Computed values

TaNb₄CN₄ [P-6m2], oxygen on the nitrogen site (next to 6 Nb), 1 in 16 / PBE / lattice constant a: 2.975 Å / lattice constant c: 14.43 Å / mean distance from the doped site to its 6 nearest neighbours: 2.273 Å / change in volume per atom: 0.108 %
γ-aluminum hydride / HSE06@PBE / computed band gap: 4.2 eV; vs expt.: AlH3 (R-3c): optical gap = 3.72 eV (powder, UV-vis diffuse reflectance absorption edge)
Sb4As3Br3 [C2/m], sheet, 2 layers / r2SCAN+D3(BJ) / electron affinity: 5.0 eV
ZnGeN2 [R3m], (11-20) surface, 8.0 Å film / LDA / electron affinity: 5.4 eV
cubic cesium lead bromide / r²SCAN / volume: 42 Å³/atom; vs expt.: volume = 40.45 Å³/atom (diffraction)
CoPtNi [I4mm], (110) facet, 7.4 Å film / r²SCAN / density of states within about 0.2 eV of the Fermi level: 1.021 states/eV per atom / spin polarisation near the Fermi level: -57.06 % / largest spin moment on one atom: 2.167 μB
Cd₃S₂Se [Imm2], (010) facet, 18.8 Å film / optB86b-vdW (remark: doubtful: it includes the strain energy of another functional's geometry) / surface energy: 0.5 J/m2
ilmenite-type MgSnO3 [R-3], (11-20) surface, 10.7 Å film / HSE06 / computed band gap: 2.8 eV; vs expt.: MgSnO3 (phase not stated): optical gap = 3.38 eV (film, direct allowed, spray-deposited from 1:1 Mg:Sn solution, annealed at 500 C, Tauc plot)
Pb₂SSe [C2/m], (010) facet, 10.5 Å film / PET-OMAD-S (machine-learned potential) / surface energy: 0.5 J/m2
TaNbWC₃ [I4mm], neutral tungsten antisite on the tantalum site, 30-atom cell / LDA / density of states within about 0.4 eV of the Fermi level: 0.383 states/eV per atom
BiSb₇Te₁₂ [R3m], ultrathin sheet, 1 layer / PBE+D3(BJ) / mean distance to the nearest neighbour: 3.013 Å / height between the outermost atoms: 7.433 Å / lattice constant a: 8.478 Å
L12 ScIn₃, (111) facet, 7.7 Å film / revPBE / work function: 3.9 eV
GeP [C2/m], sheet, 3 layers / LDA / computed smallest direct gap: 0.820 eV; vs expt.: bulk GeP (C2/m): band gap = 0.9 eV
cubic BAs [F-43m], (110) surface, 6.8 Å film / PBEsol+D3 / ionization energy: 5.1 eV
Al2O3, (0001) film, about 13 Å thick / LDA / computed band gap: 4.9 eV
rock-salt CaO [Fm-3m] / vdW-DF / computed smallest direct gap: 4.119 eV; vs expt.: smallest direct gap = 7.08 eV (assigned to Γ though others put the least direct gap at X, at an unstated temperature)
GdS (gadolinium monosulfide) [Fm-3m], neutral sulfur self-interstitial, 32-atom cell, Gd-rich / PET-OMat-S (machine-learned potential) (remark: not the ground state) / formation energy: 5.9 eV
GaAlSe3 [Cc], (010) surface, 13.7 Å film / PET-OMat-S (machine-learned potential) / surface energy: 0.3 J/m2
nevskite (bismuth monoselenide), chlorine on the selenium site (site 1 of 3), 1 in 18 / SevenNet-0+D3(BJ) (machine-learned potential) / substitution energy: -0.6 eV
CdHgZn₆S₈ [P3m1] / PBEsol / computed widest gap near the Fermi level: 0.825 eV / computed gap between filled and empty levels: 0.825 eV
MoSi [P2₁3], (001) facet, 9.8 Å film / r²SCAN (remark: doubtful: it includes the strain energy of another functional's geometry) / surface energy: 2.3 J/m2
w-BN [P63mc], (11-20) surface, 3.8 Å film / PBE / surface energy: 2.5 J/m2
zinc-blende indium nitride / PBE+D3(BJ) / computed band gap: 0.0 eV; vs expt.: band gap = 0.61 eV (zincblende, direct)
RbF (rubidium fluoride) [Fm-3m], (001) facet, 10.9 Å film / PBEsol / ionization energy: 5.4 eV
TiTaSi₄ [Amm2], (010) facet, 7.1 Å film / PW91 (remark: doubtful: it includes the strain energy of another functional's geometry) / surface energy: 1.7 J/m2
LuAlO₃ (LuAP) [R3c], neutral aluminum-site vacancy, 40-atom cell / PBEsol / mean outward shift of the defect site's first shell of neighbours: 0.118 Å / largest shift of a host atom: 0.411 Å
Ta₂ReMoS₈ [Cm] / r2SCAN+rVV10 / computed band gap: 0.0 eV
Ge2S3Se [P1] / PBEsol / highest zone-centre vibration of the computed cell: 393.2 cm⁻¹
LaOs₄As₁₂ [Im-3], zinc on the arsenic site, 1 in 24 / r²SCAN / lattice constant a: 8.590 Å / mean distance from the doped site to its 4 nearest neighbours: 2.633 Å / change in volume per atom: 0.468 %
YSc2In2N5 [C2/m], (100) surface, 14.2 Å film / PBE / surface energy: 2.0 J/m2
ZrTi₃O₈ [Cm] / PBEsol0 / computed widest gap near the Fermi level: 5.109 eV / computed gap between filled and empty levels: 5.109 eV
Fe₂CoPt [Immm] / PBE / volume: 13 Å³/atom